Calculated properties

Calculations on B substituting for Si in SnSiO4 [Cmmm] (1 in 4) with DFT (PBEsol) yield a unit-cell parameter a of 6.219 angstrom, a b of 6.444 angstrom, a lattice constant c of 3.070 angstrom, an average of the 6 shortest interatomic distances from the doping site of 1.933 angstrom and a change in average atomic volume of 3.041 %.

Calculations on Ag_Cu in L10 AuCu [P4/mmm, #123] (1 in 16) with DFT (PBE) yield a unit-cell parameter a of 2.890 angstrom, a lattice constant c of 3.682 angstrom, an average of the 12 shortest interatomic distances from the doping site of 2.839 angstrom and a change in average atomic volume of 1.282 %.

With DFT (PBEsol), we obtain for galena (lead sulfide) a unit-cell parameter a of 5.902 angstrom, a density of 7.730 g/cm3, a mean nearest-neighbor separation of 2.951 angstrom and an average distance from S to its 6 nearest neighbors of 2.951 angstrom. As measured, it has a = 5.94 Å (295 K, synchrotron X-ray powder diffraction) and a density of 7.6 g/cm³ (galena).

Calculations on Al_Zn (site 2 of 4) in Mg3Zn5O8 [Cm, #8] (1 in 10) with r2SCAN meta-GGA yield a unit-cell parameter a of 10.34 angstrom, a b of 6.506 angstrom, a lattice constant c of 5.624 angstrom, an average of the 4 shortest interatomic distances from the doping site of 1.796 angstrom and a change in average atomic volume of 0.094 %.

Calculations on S_Sb in CuAu-ordered Ga2SbAs (1 in 8) with DFT (PBE) yield a unit-cell parameter a of 4.215 angstrom, a lattice constant c of 5.979 angstrom, an average of the 4 shortest interatomic distances from the doping site of 2.531 angstrom and a change in average atomic volume of -1.050 %.

Calculations on KCd13 [Fm-3c] with DFT (PBEsol) yield a unit-cell parameter a of 13.65 angstrom. In experiments on it, a = 13.803 Å (X-ray powder diffraction).

With DFT (PBE), we obtain for Mo6IrPt [Pm-3, #200] a unit-cell parameter a of 5.000 angstrom.

Calculations on SiO2 [P6222] with DFT (PBEsol) yield a unit-cell parameter a of 5.083 angstrom, a lattice constant c of 5.563 angstrom, a density of 2.404 g/cm3, a mean nearest-neighbor separation of 1.617 angstrom and an average distance from Si to its 4 nearest neighbors of 1.617 angstrom. As measured, it has a = 5.01, c = 5.47 Å (β-quartz, high-temperature phase) and a density of 2.53 g/cm³ (β-quartz, high-temperature form).

Calculations on Ga_Sn in SnGeSe4 [I-4, #82] (under +1.5% of biaxial strain in the (001) plane, 1 in 5) with DFT (PBE) yield a unit-cell parameter a of 6.284 angstrom, a lattice constant c of 9.727 angstrom, an average of the 4 shortest interatomic distances from the doping site of 2.460 angstrom and a change in average atomic volume of -1.210 %.

With PBE+D3(BJ), we obtain for Cl substituting for S (site 1 of 2) in Al2SeS [R3m] (1 in 8) a unit-cell parameter a of 3.638 angstrom, a lattice constant c of 48.04 angstrom, an average of the 3 shortest interatomic distances from the doping site of 2.584 angstrom and a change in average atomic volume of 0.275 %.

With r2SCAN meta-GGA, we obtain for NbTi3O8 [Cmmm] a unit-cell parameter a of 6.564 angstrom, a b of 6.613 angstrom and a lattice constant c of 5.964 angstrom.

Calculations on In_Pd in PdNiSi2 [P21/m, #11] (1 in 8) with DFT (PBE) yield a unit-cell parameter a of 5.394 angstrom, a b of 3.509 angstrom, a lattice constant c of 5.944 angstrom, an average of the 10 shortest interatomic distances from the doping site of 2.753 angstrom and a change in average atomic volume of 2.719 %.

Calculations on fluorite-type strontium chloride with r2SCAN meta-GGA yield a unit-cell parameter a of 6.994 angstrom, a density of 3.077 g/cm3, a mean nearest-neighbor separation of 3.029 angstrom and a shortest interatomic distance of 3.029 angstrom. Experiment gives SrCl2 (Fm-3m) a = 6.974 Å (fluorite) and a density of 3.052 g/cm³ (cubic, 298 K).

With r2SCAN+D3(BJ), we obtain for Ta substituting for W (site 2 of 2) in NbW2ReS8 [Pmm2] (1 in 4) a unit-cell parameter a of 3.258 angstrom, a b of 12.02 angstrom, a lattice constant c of 5.579 angstrom, an average of the 6 shortest interatomic distances from the doping site of 2.444 angstrom and a change in average atomic volume of 1.408 %.

With DFT (PBE), we obtain for Pb substituting for V in Ti2TaVSi4 [Pmm2] (1 in 4) a unit-cell parameter a of 3.624 angstrom, a b of 7.432 angstrom, a lattice constant c of 4.504 angstrom, an average of the 12 shortest interatomic distances from the doping site of 2.965 angstrom and a change in average atomic volume of 3.892 %.

Calculations on TiMoSe2Te2 [P-6m2, #187] with rev-vdW-DF2 yield a unit-cell parameter a of 3.460 angstrom and a lattice constant c of 13.61 angstrom.

Calculations on TaMoN2 [P-3m1, #164] with DFT (PBE) yield a unit-cell parameter a of 2.892 angstrom, a lattice constant c of 5.782 angstrom, a density of 12.09 g/cm3, a mean nearest-neighbor separation of 2.205 angstrom and a shortest interatomic distance of 2.202 angstrom.

Calculations on As substituting for Te in NbMoSe2Te2 [P-6m2] (1 in 8) with PBE+D3(BJ) yield a unit-cell parameter a of 3.367 angstrom, a lattice constant c of 13.40 angstrom, an average of the 3 shortest interatomic distances from the doping site of 2.614 angstrom and a change in average atomic volume of -1.618 %.

With r2SCAN+D3(BJ), we obtain for In2TeSe [P3m1, #156] a unit-cell parameter a of 4.177 angstrom, a lattice constant c of 17.30 angstrom, a density of 5.544 g/cm3, a mean nearest-neighbor separation of 2.741 angstrom and a mean interlayer spacing ⟨d⟩ of 8.647 angstrom.

With DFT (PBEsol), we obtain for NbGeCSi [P3m1, #156] a unit-cell parameter a of 3.666 angstrom, a lattice constant c of 5.547 angstrom, a density of 5.288 g/cm3, a mean nearest-neighbor separation of 2.084 angstrom and a shortest interatomic distance of 1.894 angstrom.

With DFT (PBE), we obtain for hafnium oxide (HfO2) [P42/nmc, #137] a unit-cell parameter a of 3.604 angstrom, a lattice constant c of 5.264 angstrom, a density of 10.22 g/cm3, a mean nearest-neighbor separation of 2.069 angstrom and an average distance from Hf to its 4 nearest neighbors of 2.069 angstrom. In the lab, HfO2 (phase not stated) shows a density of 10.2 g/cm³.

Calculations on HfZr4N5 [R-3m] with DFT (PBEsol) yield a unit-cell parameter a of 3.211 angstrom and a lattice constant c of 39.35 angstrom.

Calculations on In_Si in B20 cobalt monosilicide [P213, #198] (1 in 16) with DFT (PBE) yield a unit-cell parameter a of 4.474 angstrom, an average of the 13 shortest interatomic distances from the doping site of 2.654 angstrom and a change in average atomic volume of 3.021 %.

Calculations on AlIn2Ga3As6 [P31m] with DFT (PBEsol) yield a unit-cell parameter a of 7.098 angstrom, a lattice constant c of 6.760 angstrom, a density of 5.153 g/cm3, a mean nearest-neighbor separation of 2.481 angstrom and a shortest interatomic distance of 2.426 angstrom.